At the PBE level, Fe1 La1 O3 (R-3c, #167) (at 8 GPa) shows a near-Fermi-level density of states (DOS, window half-width ≈ 0.2 eV) of 0.525 states/eV per atom, a spin polarisation near the Fermi level of -65.43 % and a maximum local spin moment of 2.354 μ_B. As measured, Fe1 La1 O3 (orthorhombic perovskite, Pnma) at ambient pressure has an ordered moment of 4.6 μB (for Fe).
At the RPBE level, HfTi3N2 (Amm2) (+1% uniaxial strain along [010]) shows a near-Fermi-level density of states (DOS, window half-width ≈ 0.2 eV) of 0.504 states/eV per atom, a strain energy of 1.271 meV/atom and a σ (uniaxial, tension positive) of 2.981 GPa.
At the B3PW91 level, rock-salt AgCl (Fm-3m) (+1.6% uniaxial strain along [001], other dimensions held) shows a computed energy band gap of 2.21 eV. Measurements on unstrained AgCl (Fm-3m) find a band gap of 3.2 eV (indirect).
According to MACE-MPA-0 (machine-learned potential), La1 Nb1 O6 Sn2 (C2/m, #12) has a ΔEf of -2.34 eV/atom.
At the PBE level, N2 Sc1 Ti1 (Pmmn, #59) (+1% axial strain in the [010] direction) shows a longest Sc–neighbour distance in the first coordination sphere of 2.244 angstrom and an average strain perpendicular to the loading direction of -0.183 %.
At the PBE level, As1 O10 P1 Sb2 (C2, #5) shows a lattice parameter a of 6.871 angstrom, a lattice constant b of 8.468 angstrom, a cell length c of 7.189 angstrom, a crystallographic density Dx of 4.481 g/cm3, a mean distance to the closest neighbouring atom of 1.723 angstrom and a β (conventional cell) of 115.5 degrees.
At the RPBE level, Mo1 N2 Ta1 (P-6, #174) shows a near-Fermi-level density of states (DOS, window half-width ≈ 0.4 eV) of 0.457 states/eV per atom.
According to PBE, L12-ordered Fe₃Pt (at 12 GPa) has a lowest zone-centre optic mode frequency (negative when imaginary) of 148.3 cm^-1.
According to r2SCAN, Ga1 In1 N6 Sc2 Y2 (C2, #5) has a computed direct band gap of 1.926 eV.
According to PBE, In2 Lu1 Si1 (P4/mmm, #123) has a ΔEf of -0.23 eV/atom.
At the PET-OMAD-S (machine-learned potential) level, Zn4SSeTe2 (Pm) (at 1.5 GPa) shows a V/N of 23.5 Å^3/atom.
At the optB88-vdW level, Hf2S2TeSe (P3m1) shows a V/N of 25.0 Å^3/atom.
At the r2SCAN level, Cu1 H2 Na1 S2 (Pccm, #49) shows a longest S–neighbour distance in the first coordination sphere of 1.353 angstrom.
At the PBE+D3(BJ) level, Br1 I1 N2 Ti2 (Pmm2, #25) (remark: without LO-TO splitting) shows a highest optical phonon frequency at Γ of 627 cm^-1.
At the PBE level, Co6 Mn1 O8 (R-3m, #166) (remark: doubtful) shows a net magnetization of 0.19 μ_B/atom.
At the PBEsol level, In2Te5 (I4/m) shows a ΔEf of -0.20 eV/atom. Experimentally, In2Te5 (phase not stated) has a formation enthalpy of -175.3 kJ/mol (298.15 K).
According to PET-OMat-S (machine-learned potential), ScNiZn (Cmcm) has a ΔEf of -0.48 eV/atom.
According to SevenNet-l3i5 (machine-learned potential), Ba1 Si1 (Cmcm, #63) (at 1 GPa) has a lowest zone-centre optic mode frequency (negative when imaginary) of 61.32 cm^-1.
According to MACE-MPA-0 (machine-learned potential), Nb3 O8 Ti1 (Cmmm, #65) (-1.5% axial strain in the [010] direction) has a V/N of 11.8 Å^3/atom.
At the PBEsol level, GaAlSb2 (P3m1) (-0.75% uniaxial strain along [11-20]) shows a lattice parameter a of 4.328 angstrom, a cell length c of 21.43 angstrom, a crystallographic density Dx of 4.902 g/cm3, a mean distance to the closest neighbouring atom of 2.649 angstrom, a min. Al–1NN distance of 2.652 angstrom and a longest Al–neighbour distance in the first coordination sphere of 2.680 angstrom.
According to PBE, ZrGa2-type TiAl₂ (-1% axial strain in the [010] direction) has a near-Fermi-level density of states (DOS, window half-width ≈ 0.2 eV) of 0.440 states/eV per atom, a strain energy of 0.949 meV/atom and a σ (uniaxial, tension positive) of -1.796 GPa.
According to optB88-vdW, In1 P1 (-1.5% axial strain in the [110] direction) has a computed energy band gap of 0.23 eV. When unstrained In1 P1 (F-43m) is measured, the band gap is 1.34 eV (298 K).
At the PET-OMat-S (machine-learned potential) level, Ag1 Al2 Cu1 (P4mm, #99) (+3% axial strain in the [100] direction) shows a V/N of 15.5 Å^3/atom.
At the SCAN level, Li2TaNbO6 (Pmm2) (remark: doubtful: it includes the strain energy of another functional's geometry) shows a ΔEf of -2.76 eV/atom.
According to PBE+D3, Hg1 S1 Se1 Zn1 (R3m, #160) (-2% axial strain in the [11-20] direction) has a computed direct band gap of 0.218 eV.
At the LDA level, C1 Pb3 Si2 (I-4m2, #119) shows an elastic stiffness c33 of 85.97 GPa, an elastic stiffness c44 of 35.23 GPa, a polycrystalline Poisson's ratio ν (Hill average) of 0.309, a longitudinal sound speed in the polycrystalline material of 3.550 km/s, a shear sound speed (polycrystalline) of 1.867 km/s and a Debye temperature from elastic wave velocities of 212.6 K.
At the LDA level, Al1 In3 N4 (P3m1, #156) (remark: doubtful: the gap is so narrow that the bands may be inverted) shows a hole effective mass (harmonic mean over directions) of 0.141 m_0.
According to MACE-MPA-0 (machine-learned potential), Hf2 Ni1 Pt1 Sn2 (R3m, #160) (under biaxial strain of -0.75% in the (0001) plane) has a strain energy of 1.749 meV/atom and an average in-plane stress (σxx + σyy)/2 (tensile > 0) of -1.858 GPa.
At the PBE level, S2 W1 (Fd-3m, #227) shows a K0 of 78 GPa. Experimentally, S2 W1 (P63/mmc) has a bulk modulus of 61 GPa.
At the MACE-MPA-0 (machine-learned potential) level, HInO2 (Pmn21) shows a V/N of 10.4 Å^3/atom. In experiments on it, the volume is 9.80 Å³/atom (diffraction).
According to SevenNet-l3i5 (machine-learned potential), chalcopyrite AgInSe2 (I-42d) (at 3 GPa) has a V/N of 27.4 Å^3/atom. When AgInSe2 (I-42d) at ambient pressure is measured, the volume is 27.27 Å³/atom (diffraction).
At the rev-vdW-DF2 level, Al2 Ge2 O5 (P-3m1, #164) (lattice fixed to that of Sc₂Ge₂O₅) shows a computed direct band gap of 0.879 eV.